scandium carbodiimide (Sc2(CN2)3) [R-3c]; r2SCAN (remark: without LO-TO splitting); highest phonon wavenumber at q = 0 (without LO–TO splitting): 2275 1/cm
Bi4Ta2O11 [P-1]; r2SCAN (remark: without LO-TO splitting); highest phonon wavenumber at q = 0 (without LO–TO splitting): 902 1/cm
AgAuSc2O4 [P-3m1]; r2SCAN (remark: without LO-TO splitting); highest phonon wavenumber at q = 0 (without LO–TO splitting): 697 1/cm
BaAu2O4 [I4_1/a]; r2SCAN (remark: without LO-TO splitting); highest phonon wavenumber at q = 0 (without LO–TO splitting): 625 1/cm
MnSc2O4 [Fd-3m]; r2SCAN+U (remark: without LO-TO splitting); highest phonon wavenumber at q = 0 (without LO–TO splitting): 629 1/cm
Ba6Sc2Al4O15 [P2/c]; r2SCAN (remark: without LO-TO splitting); highest phonon wavenumber at q = 0 (without LO–TO splitting): 894 1/cm
TlHPO3 [P2_1/c]; HSE06 (remark: without LO-TO splitting); highest phonon wavenumber at q = 0 (without LO–TO splitting): 2936 1/cm
Sr2LaSbO6 [P21/c]; HSE06 (remark: without LO-TO splitting); highest phonon wavenumber at q = 0 (without LO–TO splitting): 713 1/cm
ordered Hf0.75Zr0.25O2 [P-1]; HSE06 (remark: without LO-TO splitting); highest phonon wavenumber at q = 0 (without LO–TO splitting): 771 1/cm
potassium metatantalate (KTaO3) [Pm-3m]; HSEsol (remark: without LO-TO splitting); highest phonon wavenumber at q = 0 (without LO–TO splitting): 546 1/cm; vs observed: highest zone-centre phonon 546 cm⁻¹ (single crystal, 300 K, hyper-Raman scattering)
La2Bi4O9 [P2_1/c]; r2SCAN (remark: without LO-TO splitting); highest phonon wavenumber at q = 0 (without LO–TO splitting): 600 1/cm
Ruddlesden-Popper Sr2TiO4 [I4/mmm]; r2SCAN (remark: without LO-TO splitting); highest phonon wavenumber at q = 0 (without LO–TO splitting): 565 1/cm; vs observed: highest zone-centre phonon 578 cm⁻¹ (powder, Raman)